DFT results

Boltzmann equation in r2SCAN predicts that calcium-ferrite-type CaGa2O4 has a Wigner coherence term as a fraction of the total lattice thermal conductivity at 300 K (r2SCAN, Boltzmann transport) of 8.94 %, a r2SCAN Boltzmann-transport lattice thermal conductivity anisotropy (highest/lowest direction) at 300 K of 1.72, a smallest principal value of the lattice thermal conductivity tensor at 300 K from the Boltzmann transport equation with r²SCAN of 6.21 W/mK, a mean relative spectral width of the phonon modes at 300 K from Boltzmann transport theory at the r²SCAN level of 2.15 % and a lattice thermal conductivity (κ_xx + κ_yy + κ_zz)/3 at 300 K in r2SCAN of 7.87 W/mK. In experiments on Al2O3 (C2/m), the volume is 9.37 Å³/atom (diffraction). HSE06 gives theta-Al2O3 (#12) an average volume per atom of 9 Å³/atom. r2SCAN+rVV10 predicts that PbLa2S4 (#122) has a bulk modulus B_0 of 73 GPa. AMSET (on r2SCAN's bands) gives double perovskite Ba2MgWO6 a μ_n (photodiode) of 16.1 cm² V⁻¹ s⁻¹ and a hole mobility in the photodiode of 5.9 cm² V⁻¹ s⁻¹. rev-vdW-DF2 gives Ba4HgO (Cmcm) a formation enthalpy of -1.1 eV per atom. Measurements on MgGeO3 (Pbca) find an optical gap of 5.68 eV (polycrystal, 295 K, diffuse reflectance). HSE06 predicts that MgGeO3 ilmenite has a calculated energy gap of 5.9 eV. r2SCAN with independent particles and HSE06's gap gives Nd3NSe3 (#62) a polarization-dependent absorption edge shift of 0.21 eV, an IPA optical dielectric constant of 7.19, a maximum theoretical power conversion efficiency (PCE) of a solar absorber layer 500 nm thick of 15.0 % and an α at λ = 589 nm of 0.45 per μm. r2SCAN predicts that V4BC2 (Cmcm) has a room-temperature resistivity of 64 μΩ·cm. r2SCAN gives LaMg3Si8 (#115) an average volume per atom of 20 Å³/atom. PBEsol predicts that the (11-22) surface plane of Ta5N6 (#193) has a surface energy of 2.3 J m⁻². HSE06 gives MgZrO3 (#161) an average volume per atom of 11 Å³/atom. HSE06+D3 predicts that BeSnP2 (#122) has a calculated smallest direct gap of 1.63 eV, a volumetric mass density of 4.16 g/cm³ and a ΔE vs. competing phases of 5 meV atom⁻¹. r2SCAN predicts that Sr2ScGaO5 (#46) has an average volume per atom of 14 Å³/atom. perturbation theory (r2SCAN) gives cubic Na3SbSe4 a clamped-ion permittivity ε_∞ used for AMSET transport calculations of 5.4. r2SCAN gives Ag3SnTe3 (#148) an average volume per atom of 33 Å³/atom. r2SCAN+rVV10 gives the (0001) surface of PbMg(CO3)2 (R-3) a surface energy of 0.6 J m⁻².